{"compound": "CoAlNi", "space_group": "P3m1", "method": "vdW-DF-cx", "density of states within about 0.4 eV of the Fermi level [states/eV per atom]": 1.053, "largest spin moment on one atom [μB]": 0.922}
{"compound": "Fe13Co3", "space_group": "P4/mmm", "method": "DFT-PBEsol", "density of states within about 0.4 eV of the Fermi level [states/eV per atom]": 0.781, "spin polarisation near the Fermi level [%]": 7.92, "largest spin moment on one atom [μB]": 2.443}
{"compound": "Mn2AsCl", "space_group": "P4mm", "method": "rev-vdW-DF2", "remark": "doubtful", "density of states within about 0.4 eV of the Fermi level [states/eV per atom]": 0.371}
{"compound": "NiMoAl10", "space_group": "P312", "system": "-1% biaxial strain in the (0001) plane", "method": "rSCAN", "density of states within about 0.4 eV of the Fermi level [states/eV per atom]": 0.471}
{"compound": "FeGe2", "space_group": "Fmmm", "method": "DFT (r2SCAN)", "density of states within about 0.4 eV of the Fermi level [states/eV per atom]": 0.307, "largest spin moment on one atom [μB]": 1.862, "measured": "FeGe2 (tetragonal Al2Cu type, I4/mcm): ordered moment 1.2 μB (for Fe)"}
{"compound": "IrAgRuAl9", "space_group": "P4mm", "method": "DFT-PBE", "density of states within about 0.4 eV of the Fermi level [states/eV per atom]": 0.410}
{"compound": "Mg5Co9As7", "space_group": "P-6", "system": "same cell size and shape as Mg5Co9P7", "method": "RPBE", "density of states within about 0.4 eV of the Fermi level [states/eV per atom]": 0.627}
{"compound": "W2Sn2SeTe7", "space_group": "P3m1", "method": "PW91", "density of states within about 0.4 eV of the Fermi level [states/eV per atom]": 0.407}
{"compound": "VTaO4", "space_group": "I4_1md", "system": "under biaxial strain of +2% in the (001) plane", "method": "DFT (LDA)", "density of states within about 0.4 eV of the Fermi level [states/eV per atom]": 0.382, "spin polarisation near the Fermi level [%]": 81.82, "largest spin moment on one atom [μB]": 1.693}
{"compound": "TaSbI", "space_group": "P-6m2", "method": "PBE+D3(BJ)", "density of states within about 0.4 eV of the Fermi level [states/eV per atom]": 0.722}
{"compound": "SnSi5C3Ge3", "space_group": "P3m1", "system": "+0.5% strain applied along the [0001] axis", "method": "WC", "density of states within about 0.4 eV of the Fermi level [states/eV per atom]": 0.131}
{"compound": "NbW2MoS8", "space_group": "P3m1", "method": "DFT-PBE", "remark": "doubtful", "density of states within about 0.4 eV of the Fermi level [states/eV per atom]": 0.186}